Calculated properties

Calculations on L11 PtPd with WC (remark: doubtful) yield a density of states within about 0.4 eV of the Fermi energy of 1.596 states/eV per atom.

With PBEsol, we obtain for ordered In0.5Al0.5P (P3m1) an electron effective mass of 0.37 m_0.

Calculations on In2NiSn (P3m1) with MACE-MPA-0 (machine-learned potential) yield a V/N of 23 Å3/atom.

With MACE-MPA-0+D3(BJ) (machine-learned potential), we obtain for LiH2N (P-421m) a formation energy per atom of -0.6 eV/atom. Measurements on LiH2N (I-4) find a formation enthalpy of -179.5 kJ/mol (single crystal, 298 K).

With PBE0@PBE, we obtain for HfSiO4 (Cmmm) a theoretical minimum direct band gap of 4.436 eV.

With PBE, we obtain for Li2PtIn (F-43m) a V/N of 16 Å3/atom.

With EDIP (force field), we obtain for β-SiC (uniaxially strained by -2.4% along [001]) an E(ε) − E(0) of 6.145 meV per atom and a uniaxial stress (+ tensile, − compressive) of -7.848 GPa.

With r2SCAN, we obtain for ZrTi2NbSi8 (Pm) (uniaxially strained by -2% along [100]) an a of 6.995 Å, a b of 3.618 Å, a c-axis length of 7.272 Å, a density ρ of 4.690 g cm⁻³, an average nearest-neighbor distance of 2.502 Å and a d_min(Nb–first shell) of 2.638 Å.

Calculations on CsCl-type NiAl (+0.75% equibiaxial strain in (001)) with EAM (force field) yield a V/N of 11 Å3/atom. Experiment gives unstrained NiAl (Pm-3m) a volume of 11.96 Å³/atom (diffraction).

Calculations on HgCdS2 (P3m1) with HSE06@PBE yield a theoretical minimum direct band gap of 1.143 eV.

Calculations on ZrPtS4 (C2/m) (biaxially strained by +1.5% in the (100) plane, cell otherwise fixed) with optB88-vdW yield an E(ε) − E(0) of 4.401 meV per atom and an average in-plane stress (tensile positive) of 2.175 GPa.

Calculations on CuNiSeTe (Pmm2) (at the lattice parameters of CuFeSeTe) with PBE yield a density of states within about 0.4 eV of the Fermi energy of 0.991 states/eV per atom.

With PBE, we obtain for tetragonal SrMoO4 (uniaxially strained by +3% along [001]) a strain averaged over the two transverse directions of -0.726 %.

With PBEsol, we obtain for Hf3ZrCP3 (Amm2) a theoretical electronic band gap of 0.0 eV.

Calculations on an ultrathin sheet of ordered InSe0.5S0.5 with PBEsol+D3(BJ)-ATM+SOC (remark: doubtful) yield an IP of 6.2 eV.

With PBEsol, we obtain for Ti2Nb2MoN5 (Cm) (biaxially strained by +3.6% in the (001) plane, cell otherwise fixed) an average nearest-neighbor distance of 2.127 Å, a d_min(Ti–first shell) of 2.086 Å and a longest Ti bond length in the first coordination shell of 2.257 Å.

Calculations on B2 MgAu with r2SCAN yield an elastic stiffness c44 of 56.81 GPa.

With SCAN, we obtain for Cu2ScGaO4 (P-3m1) a theoretical electronic band gap of 1.1 eV.

With PBEsol, we obtain for Pt3Fe2Ni (Pmm2) a V/N of 13 Å3/atom.

Calculations on ordered Mg0.5Cd0.5Te (P3m1) (-0.75% equibiaxial strain in (0001)) with HSE06@PBE yield a theoretical electronic band gap of 2.1 eV.

With PBE, we obtain for D019 V3Sn a V/N of 16 Å3/atom. Experiment gives it a volume of 15.99 Å³/atom (diffraction).

Calculations on ordered W0.5Mo0.5Al5 (P312) with PBEsol yield a V/N of 15 Å3/atom.

Calculations on an ultrathin sheet of Pt3SSe5 with LAK (remark: doubtful) yield a hole conductivity effective mass (directional harmonic mean) of 0.849 m_0.

With r²SCAN+rVV10, we obtain for a sheet of BSb an E_vac − E_CBM of 4.2 eV.

Calculations on HfScW2Mo2 (Imm2) with PBEsol yield a V/N of 18 Å3/atom.

Calculations on PdO2 (P42/mnm) (external pressure of 4 GPa) with PBE yield an a of 4.550 Å, a c-axis length of 3.193 Å, a density ρ of 6.955 g cm⁻³, an average nearest-neighbor distance of 1.985 Å, a d_min(O–first shell) of 1.985 Å and a longest O bond length in the first coordination shell of 2.016 Å. In the lab, PdO2 (rutile, P42/mnm) at ambient pressure shows a = 4.483, c = 3.101 Å and a density of 7.44 g/cm³ (powder, pycnometric).

With PET-OMat-S (machine-learned potential), we obtain for ScGa3Al2N6 (Cm) a Voigt–Reuss–Hill shear modulus of 89.29 GPa, an E_VRH of 227.3 GPa, a ν (Hill average) of 0.273, a longitudinal acoustic velocity (polycrystalline average) of 7.896 km/s, an isotropic aggregate VS of 4.411 km/s and a Debye characteristic temperature from elastic data of 641.7 K.

Calculations on Ta4NbC5 (I4/mmm) with PBE yield a density of states within about 0.2 eV of the Fermi energy of 0.324 states/eV per atom.

Calculations on ordered MoS1.25Se0.75 (Pm) with GW (G0W0 from PBE) yield a theoretical minimum direct band gap of 1.541 eV.

Calculations on Sn5Ge3O8 (Cm) with rev-vdW-DF2 yield an a of 4.980 Å, a b of 4.610 Å, a c-axis length of 23.51 Å, a density ρ of 5.780 g cm⁻³, an average nearest-neighbor distance of 2.068 Å and an angle between the a and c axes of the conventional cell of 90.08 °.

With PBEsol, we obtain for CaSO4 (F-43m) (uniaxially strained by +1% along [001]) (remark: doubtful: differences from other cells or methods may come from unequal k-meshes, smearings or other settings; without LO-TO splitting) a highest-frequency Γ mode without LO–TO splitting of 1082 1/cm. In the lab, unstrained CaSO4 (Cmcm) shows a highest zone-centre phonon of 1160 cm⁻¹ (Raman).

Calculations on Nd2HgSiO6 (P4/mmm) with MACE-MPA-0 (machine-learned potential) yield a V/N of 13 Å3/atom.